Simulation summary

Calculations on Pb₃Zr₄C₃ in R3̄m with r²SCAN yield a V/N of 19.1 Å3/atom.
Calculations on Cu₂₃Sc₆ in Fm3̄m with r²SCAN yield a V/N of 13.8 Å3/atom.
Calculations on Mn₂Li₂RbSiAs in P4/nmm with r²SCAN yield a V/N of 19.4 Å3/atom.
With r2SCAN+U, we obtain for CuB2O4 in I-4 a V/N of 8.2 Å3/atom. When CuB2O4 (I-42d) is measured, the volume is 8.90 Å³/atom (diffraction).
With r2SCAN+rVV10, we obtain for Bi₄LaLiO₁₂ in P2₁/m a V/N of 14.6 Å3/atom.
Calculations on W₂MnKO₈ in P1̄ with r2SCAN+U yield a V/N of 13.0 Å3/atom.
With HSEsol, we obtain for CdMg₂Te₃ in Cc a V/N of 33.4 Å3/atom.
Calculations on VCsS₃ in Immm with r2SCAN+rVV10 yield a V/N of 29.9 Å3/atom.
With r2SCAN+rVV10, we obtain for La₃NTe₃ in Pnma a V/N of 31.3 Å3/atom.
Calculations on Cs5YBi4Te10 in C2/m with r2SCAN+rVV10 yield a V/N of 40.2 Å3/atom.
Calculations on WNb₁₁B₁₂ in Imm2 with r²SCAN yield a V/N of 11.3 Å3/atom.
With r²SCAN, we obtain for Mo₂Hf₃Si₄ in P2₁2₁2₁ a V/N of 16.1 Å3/atom.